LiFe(PO4)(OH) (P-1): theory against experiment

Density: expt.: 3.288 g/cm³ (tavorite); 3.29 g/cm³ (tavorite, natural mineral, minor Mn); 3.3 g/cm³ (tavorite); 3.33 g/cm³ (tavorite, calculated from X-ray cell) | calculated: r²SCAN+rVV10 3.36 g/cm³; r²SCAN 3.32 g/cm³; r²SCAN+U 3.31 g/cm³
Volume: expt.: 9.72 Å³/atom (diffraction); 9.71 Å³/atom (293 K, diffraction) | calculated: r²SCAN 9.71 Å³/atom; r²SCAN+U 9.74 Å³/atom; r²SCAN+rVV10 9.58 Å³/atom
Highest zone-center phonon (calculated without LO-TO splitting): expt.: 3270 cm⁻¹ (powder, FTIR absorption in a KBr pellet) | calculated: r²SCAN+U 3471 cm⁻¹